When monoclinic Pd₃PtGe₄ (Pm) is calculated with GGA-PBEsol, the D(E) averaged from about 0.4 eV below to about 0.4 eV above EF is 0.274 states/eV per atom and the alloy formation enthalpy from the Pnma parent compounds PtGe and PdGe is -6.732 meV per atom.

We ran r²SCAN on the Hf_Zr defect (site 3 of 3) in monoclinic Zr₅Al₂C₃ (C2/m) (1 out of 15) and found that its D(E) averaged from about 0.4 eV below to about 0.4 eV above EF is 0.300 states/eV per atom.

We ran GGA-PBEsol on B substituting for Si in GeSi2C2Sn (Cm) (1 in 10) and found that its D(E) averaged from about 0.4 eV below to about 0.4 eV above EF is 0.195 states/eV per atom.

We ran PBE+D3(BJ) on trigonal SnSi₅C₄Ge₂ (P3m1) and found that its D(E) averaged from about 0.4 eV below to about 0.4 eV above EF is 0.158 states/eV per atom.

We ran RPBE on the V_Pb× defect in trigonal PbSnZnSe₃ (P3m1) (supercell size: 24 atoms) and found that its D(E) averaged from about 0.4 eV below to about 0.4 eV above EF is 0.166 states/eV per atom.

We ran optB88-vdW on a neutral Ir vacancy in IrO2 (P42/mnm) (24-atom cell) and found that its D(E) averaged from about 0.4 eV below to about 0.4 eV above EF is 0.562 states/eV per atom.

We ran r²SCAN on the Sb_Te defect in trigonal CoNiTe₂ (P-3m1) (16.7% Sb-doped) and found that its D(E) averaged from about 0.4 eV below to about 0.4 eV above EF is 0.664 states/eV per atom.

When Pb substituting for Ti in HfTiN (Cmmm) (1 in 8) is calculated with GGA-PBEsol, the D(E) averaged from about 0.4 eV below to about 0.4 eV above EF is 0.520 states/eV per atom.

We ran SCAN on the I_Te defect in trigonal ZrTe₂ (P-3m1) (25% I doping, +1% biaxial strain in the (0001) plane) and found that its D(E) averaged from about 0.4 eV below to about 0.4 eV above EF is 0.435 states/eV per atom.

We ran DFT-LDA on C14 ZrAl2 (P63/mmc) and found that its D(E) averaged from about 0.4 eV below to about 0.4 eV above EF is 0.385 states/eV per atom.

When the Ga_Sn defect (site 3 of 5) in tetragonal CuSn₅O₆ (P4mm) (10% Ga-doped) is calculated with DFT-LDA, the D(E) averaged from about 0.4 eV below to about 0.4 eV above EF is 0.175 states/eV per atom.

When the Au_In× defect in hexagonal Au₂InGa₂ (P6₃/mmc) (supercell size: 30 atoms) is calculated with r²SCAN, the D(E) averaged from about 0.4 eV below to about 0.4 eV above EF is 0.334 states/eV per atom.

When orthorhombic Mn₃Fe₂RuAs₃ (Amm2) is calculated with r²SCAN, the D(E) averaged from about 0.4 eV below to about 0.4 eV above EF is 0.432 states/eV per atom, the spin polarization near EF is 2.13 % and the largest local spin magnetic moment μ_spin is 3.627 μ_B.

When orthorhombic Ta₂AsP (Imm2) is calculated with DFT-LDA, the D(E) averaged from about 0.4 eV below to about 0.4 eV above EF is 0.209 states/eV per atom.

When a neutral Ga vacancy (site 2 of 4) in Ga2AlN2P (P3m1) (36-atom cell) is calculated with GGA-PBEsol (remark: doubtful), the D(E) averaged from about 0.4 eV below to about 0.4 eV above EF is 0.159 states/eV per atom.

We ran vdW-DF-C09 on Pb substituting for In in CaIn2 (Cmcm) (under +1% of biaxial strain in the (10-10) plane, 6.25% Pb) and found that its D(E) averaged from about 0.4 eV below to about 0.4 eV above EF is 0.223 states/eV per atom.

When a neutral Ge-on-Si antisite (site 1 of 2) in SnGe5Si2 (P3m1) (32-atom cell) is calculated with GGA-PBE, the D(E) averaged from about 0.4 eV below to about 0.4 eV above EF is 0.082 states/eV per atom.

When Li2IrGa (F-43m) is calculated with r²SCAN, the D(E) averaged from about 0.4 eV below to about 0.4 eV above EF is 0.272 states/eV per atom.

We ran GGA-PBEsol on the V_Al× defect in B2 RuAl (Pm-3m) (supercell size: 32 atoms) and found that its D(E) averaged from about 0.4 eV below to about 0.4 eV above EF is 0.843 states/eV per atom.

When Al2InGaSe4 (I222) is calculated with r²SCAN, the D(E) averaged from about 0.4 eV below to about 0.4 eV above EF is 0.056 states/eV per atom.

We ran GGA-PBEsol on the Sn_Ag× defect in Heusler LiAg₂Sn (supercell size: 32 atoms) and found that its D(E) averaged from about 0.4 eV below to about 0.4 eV above EF is 0.231 states/eV per atom.

We ran GGA-PBE on B2 CoAl and found that its D(E) averaged from about 0.4 eV below to about 0.4 eV above EF is 0.426 states/eV per atom.

We ran r²SCAN on the Mg_Ga× defect in hexagonal MgGa₃ (P6₃/mmc) (supercell size: 24 atoms) (remark: doubtful) and found that its D(E) averaged from about 0.4 eV below to about 0.4 eV above EF is 0.392 states/eV per atom.

We ran GGA-PBEsol on the S_N defect in rhombohedral Ti₄C₃N (R-3m) (1 out of 4) and found that its D(E) averaged from about 0.4 eV below to about 0.4 eV above EF is 0.231 states/eV per atom.

We ran GGA-PBEsol on C substituting for N (site 1 of 2) in TaNbN (P31m) (1 in 9) and found that its D(E) averaged from about 0.4 eV below to about 0.4 eV above EF is 0.363 states/eV per atom.

When orthorhombic Ti₂NbVGe₈ (C222) is calculated with r²SCAN, the D(E) averaged from about 0.4 eV below to about 0.4 eV above EF is 0.395 states/eV per atom and the alloy formation enthalpy from the F222 parent compounds TiVGe₄ and TiNbGe₄ is 0.972 meV per atom.

When Ni7PtGeSi3 (Pm) is calculated with revTPSS, the D(E) averaged from about 0.4 eV below to about 0.4 eV above EF is 0.397 states/eV per atom.

We ran DFT-LDA on orthorhombic Co (Cmcm) and found that its D(E) averaged from about 0.4 eV below to about 0.4 eV above EF is 1.095 states/eV per atom, its spin polarization near EF is -40.92 % and its largest local spin magnetic moment μ_spin is 1.568 μ_B. Experimentally, Co (P63/mmc) has an ordered moment of 1.71 μB (powder, for Co).

When the Hg_Al defect (next to 8 Al, 2 Nb and 2 Ta) in monoclinic TaNbAl₆ (C2/m) (1 out of 36) is calculated with GGA-PBEsol, the D(E) averaged from about 0.4 eV below to about 0.4 eV above EF is 0.190 states/eV per atom.

When the V_Mg× defect (12-fold site) in hexagonal Laves phase CaMg₂ (supercell size: 36 atoms) is calculated with GGA-PBEsol, the D(E) averaged from about 0.4 eV below to about 0.4 eV above EF is 0.674 states/eV per atom.

When rhombohedral CuCrSe₂ (R3m) is calculated with r²SCAN, the D(E) averaged from about 0.4 eV below to about 0.4 eV above EF is 0.153 states/eV per atom, the spin polarization near EF is 73.20 % and the largest local spin magnetic moment μ_spin is 3.183 μ_B.

We ran optB88-vdW on the Re_Mo defect in hexagonal NbMoS₄ (P-6m2) (1-in-4 doping, with +3% equibiaxial strain parallel to (0001)) and found that its D(E) averaged from about 0.4 eV below to about 0.4 eV above EF is 0.463 states/eV per atom.